formula, space group, system, method, remark, result, experiment
intermetallic AuCuSn₂, #44, +3% biaxial strain in the (100) plane, PET-MAD-S 1.6 (machine-learned potential), -, E(ε) − E(0) 11.63 meV atom⁻¹; avg. in-plane stress (+ = tension) 2.803 GPa, -
tin hafnium ruthenium oxide Sn₂HfRuO₆, #12, -, SevenNet-l3i5 (machine-learned potential), -, minimum optical phonon frequency ω_min at the Γ point (imaginary modes negative) -44.00 cm^-1, -
Sn4SiGe3, Cm, "+3% biaxial strain in the (001) plane, other dimensions held", PW91, -, DOS near EF (about ±0.2 eV) 0.130 states/eV per atom; E(ε) − E(0) 17.19 meV atom⁻¹; avg. in-plane stress (+ = tension) 2.888 GPa, -
WO3, Pm-3m, +2% biaxial strain in the (001) plane, GW (G0W0@PBEsol), -, computed min. direct gap 1.990 eV, "unstrained WO3 (P21/c): smallest direct gap = 3.5 eV (direct optical gap, photoelectrochemical)"
Si₂N₂O, #36, -, PBE+D3(BJ), -, computed Eg 5.36 eV, -
hafnium iron selenide HfFeSe, #216, -1.2% uniaxial strain along [111], PET-OMAD-S (machine-learned potential), -, "E(ε) − E(0) 0.940 meV atom⁻¹; uniaxial stress (+ tensile, − compressive) -1.714 GPa", -
neodymium cobalt arsenide Nd₆Co₆As₁₇, #217, -, DFT-PBE, -, mean atomic volume 20.3 Å3/atom, -
CsCl-type AlCo, -, at 3 GPa, PET-OMAD-S (machine-learned potential), without LO-TO splitting, maximum zone-center phonon frequency (no LO-TO splitting) 346 cm^-1, -
MgZnO2, P-3m1, +1.2% uniaxial strain along [11-20], PET-MAD-S 1.6 (machine-learned potential), -, mean atomic volume 9.6 Å3/atom, -
sodium tantalum niobium oxide Na₂TaNbO₆, #146, -1% biaxial strain in the (0001) plane, DFT-PBE, -, effective mass of electrons 2.70 mₑ, -
Ba2LaRuO6, C2/m, -, DFT (LDA), -, maximum atom-resolved spin moment 1.867 μB, "ordered moment = 1.96 μB (for Ru, give or take 0.1, by neutron diffraction)"
intermetallic TaWAl₁₀, #149, +1.2% uniaxial strain along [11-20], DFT-r2SCAN, -, c 8.884 Å; volumetric mass density 5.638 g cm⁻³; mean distance to the closest neighbouring atom 2.748 Å; shortest Al–X distance (X in the first shell) 2.735 Å; longest Al bond length in the first coordination shell 2.887 Å; average strain perpendicular to the loading direction -0.251 %, -
barium hafnium zirconium oxide Ba₂HfZrO₆, #123, -, DFT-r2SCAN, doubtful, harmonic average of the effective mass of holes over crystal directions 1.280 mₑ, -
TaSF₂, #123, +2% biaxial strain in the (001) plane, DFT-PBEsol, -, a 4.131 Å; c 4.655 Å; volumetric mass density 5.247 g cm⁻³; mean distance to the closest neighbouring atom 2.131 Å; shortest S–X distance (X in the first shell) 2.327 Å; longest S bond length in the first coordination shell 2.327 Å, -
CoBN₂, #187, -, DFT (LDA), doubtful: it relaxed to a cell whose proportions differ from the given one's by over 8%, ΔEf -0.26 eV/atom, -
zirconium titanium sulfide ZrTiS₄, #115, at 6 GPa, GFN1-xTB (tight binding), -, computed Eg 0.00 eV, -
gallium aluminum sulfide GaAlS₃, #148, -, DFT-PBEsol, doubtful, effective mass of electrons 0.15 mₑ, -
Ti₃HfSi₃Ge, #6, -1.6% biaxial strain in the (010) plane, DFT-PBEsol, -, computed Eg 0.00 eV, -
Ba2GdInTe5, Cmc21, -, PBE+U, -, mean atomic volume 37.6 Å3/atom, "volume = 35.32 Å³/atom (153 K, diffraction)"
ZrSbS₂, #25, -, DFT-PBE, doubtful, c 7.929 Å; avg. NN distance at the Sb site (6 neighbors) 3.247 Å, -
zirconium nickel silicide Zr₃Ni₅Si₈, #25, at 2 GPa, vdW-DF, -, mean atomic volume 14.6 Å3/atom, -
tantalum niobium selenide Ta₃NbSe₁₀, #6, -, DFT-r2SCAN, doubtful: it includes the strain energy of another functional's geometry, ΔEf -0.59 eV/atom, -
cobalt nickel silicide CoNiSi₄, #12, -, DFT-PBEsol, -, a 12.50 Å; lattice parameter b 3.769 Å; c 6.540 Å; volumetric mass density 5.035 g cm⁻³; mean distance to the closest neighbouring atom 2.293 Å; β angle of the conventional unit cell 100.0 °, -
Li₂SbOF₅, #144, +1.6% biaxial strain in the (0001) plane, DFT-PBE, -, E(ε) − E(0) 0.484 meV atom⁻¹; avg. in-plane stress (+ = tension) 1.103 GPa, -